Within hybrid DFT (HSE06), SrGeSF (space group #166) is found to have a calculated band gap of 0.4 eV.
Within DFT (r2SCAN), Mg2Sc2La3SrGe4H3 (space group #129) is found to have a volume of 21 Å³/atom.
AlTl2Cl9 (space group #20) was studied in DFT (r2SCAN), where its bulk modulus equals 6 GPa.
ZrCuKSe3 (space group #63) was studied in hybrid DFT (HSE06), where its calculated least direct gap equals 1.01 eV and its calculated band gap with spin-orbit coupling equals 0.94 eV. As measured, ZrCuKSe3 (Cmcm) has a band gap of 0.9 eV (powder, diffuse reflectance).
CuCdGaS3 (space group I-42d) was studied in DFT (r2SCAN), where its shear modulus equals 28 GPa and its Young's modulus equals 75 GPa.
Within DFT (r2SCAN), Zr3Si2S (space group #59) is found to have a density of 5.65 g/cm³, an energy above competing phases of 41 meV/atom, a cohesive energy of 6.13 eV/atom and a states at Fermi level of 0.31 per eV per atom.
Zr2CN (space group Fd-3m) was studied in DFT (r2SCAN), where its net moment equals 0.0 μB/atom.
Within rev-vdW-DF2, AgCl (space group #63) is found to have a volume of 25 Å³/atom. Experiment gives AgCl (Fm-3m) a volume of 21.33 Å³/atom (diffraction).